Computed values

C<sub>5</sub>H<sub>10</sub>N<sub>2</sub>O<sub>6</sub> in P2<sub>1</sub>, at a pressure of 4 GPa by r²SCAN+D3(BJ) -> longest distance from O to its first shell of neighbours 1.267 Å, change in volume -13.82 %
Sn3V3C4Ge2 in Pmm2 by DFT (r2SCAN) -> volume 17 Å³ per atom
Mo<sub>2</sub>C in P-31m by DFT (PBEsol) -> volume 12 Å³ per atom
Sr<sub>2</sub>AuZn<sub>3</sub> in Imm2 by MS-PBEl -> calculated band gap 0.0 eV
Sn4C2TeSe in P-6m2 by hybrid DFT (HSE06) -> volume 20 Å³ per atom
MoCrSb<sub>4</sub> in Cm, biaxial ε<sub>∥</sub> = +1.2%, (001) plane by PBEsol+DMFT -> largest lasting moment of a d shell in the paramagnet 2.695 μB, largest instantaneous moment of a d shell 3.174 μB
Nb<sub>4</sub>CrMoB<sub>4</sub> in P4/m, constrained to the Nb<sub>4</sub>CrCuB<sub>4</sub> lattice by MACE-MPA-0 (machine-learned potential) -> shear modulus (Hill average) 181.7 GPa, Young's modulus (Hill average) 467.7 GPa, elastic constant C11 580.5 GPa, elastic constant C12 242.5 GPa, elastic constant C13 269.6 GPa, elastic constant C33 571.2 GPa
rock-salt YN by MACE-MPA-0 (machine-learned potential) -> volume 15 Å³ per atom [experimental value: volume 14.50 Å³/atom (diffraction)]
Sb<sub>2</sub>CrO<sub>2</sub>S<sub>3</sub> in I4/mmm, ferromagnetic (001) planes stacked antiferromagnetically by HISS -> net magnetic moment 0.0 μB per atom
Pb4Zn3Se7 in R3m, at 4 GPa by DFT (PBEsol) -> volume 22 Å³ per atom
Cu<sub>2</sub>HfP<sub>2</sub> in P-3m1, biaxial ε<sub>∥</sub> = -1.5%, (0001) plane by DFT (PBEsol) -> lowest optical phonon at the zone centre (negative if imaginary) 122.8 cm⁻¹
W<sub>2</sub>AlC in P6<sub>3</sub>/mmc by hybrid DFT (HSE06) -> elastic constant C33 389.9 GPa, elastic constant C44 147.4 GPa, Poisson's ratio (Hill average) 0.276, longitudinal speed of sound in a polycrystal 5.523 km/s, transverse speed of sound in a polycrystal 3.072 km/s, elastic Debye temperature 431.9 K
HfCrRuAl in F-43m, biaxial ε<sub>∥</sub> = +2.4%, (111) plane by SevenNet-0 (machine-learned potential) -> energy relative to the unstrained cell 11.81 meV/atom, mean in-plane stress, positive in tension 5.243 GPa
TaPt<sub>4</sub>S<sub>7</sub>Se<sub>3</sub> in P3m1 by r²SCAN+D3(BJ) -> volume 20 Å³ per atom
HfZrO2Se2 in Pmm2, at 4 GPa by DFT (PBEsol) -> longest distance from Hf to its first shell of neighbours 1.959 Å, change in volume -3.633 %
HfTi2B4 in Immm by DFT (PBEsol) -> density of states within about 0.2 eV of the Fermi level 0.316 states/eV per atom, shear modulus (Hill average) 221.0 GPa, Young's modulus (Hill average) 504.6 GPa, Poisson's ratio (Hill average) 0.142, longitudinal speed of sound in a polycrystal 8.443 km/s, transverse speed of sound in a polycrystal 5.455 km/s